DFT results

CoNiSi (cobalt nickel silicide) [F$\bar{4}$3m, #216] / r2SCAN / density of states within about 0.2 eV of the Fermi level 1.152 states/eV per atom / mean Fermi velocity 2.649 10⁵ m/s / spin polarisation near the Fermi level -63.42 % / largest spin moment on one atom 1.724 μB
Sr$_2$MgWO$_6$ (strontium magnesium tungstate) [I4/m, #87], -3.6% isotropic strain within the (001) plane / PBE / lattice constant a 5.424 Å / lattice constant c 8.318 Å / density 6.505 g/cm³ / mean distance to the nearest neighbour 2.067 Å / shortest distance from W to its first shell of neighbours 1.912 Å / longest distance from W to its first shell of neighbours 1.968 Å; vs experimental value: unstrained Sr2MgWO6 (I4/m): a = 5.588, c = 7.945 Å (295 K, powder diffraction)
KNaO (potassium sodium oxide) [F$\bar{4}$3m, #216] / PW91 / mean electron effective mass 0.36 m_e
TaSi$_2$CGe$_2$ [P3m1, #156], at a pressure of 6 GPa / PBEsol (remark: doubtful: the cells may differ in a second way, such as a distortion that only some of them made, so their differences needn't come from the stated change) / volume 14.7 Å³/atom
SbGaAs2 [R3m] / HSE06 / calculated band gap 0.00 eV
GeSiO$_4$ [Cmmm, #65], +2% uniaxial deformation along [100], cell otherwise fixed / HSE06@PBE / calculated band gap 4.83 eV
wurtzite SiGe / GFN1-xTB (tight binding) / mean electron effective mass 0.26 m_e
Ba$_2$BiTaO$_6$ (barium bismuth tantalum oxide) [C2/m, #12] / MACE-MPA-0 (machine-learned potential) / volume 16.3 Å³/atom
sinoite (disilicon dinitride oxide), +1.2% isotropic strain within the (010) plane / PBE+D4 / calculated band gap 5.58 eV
Zn$_7$S$_5$Se$_2$ [I$\bar{4}$m2, #119], sheared by +2.25% between the [001] and [100] axes / PBEsol+D3 / mean electron effective mass 0.15 m_e
LiBS2 [R3m], at 8 GPa / PBE / volume 13.8 Å³/atom
HfTiN2 [P4/mmm] / PBEsol / elastic Debye temperature 644.5 K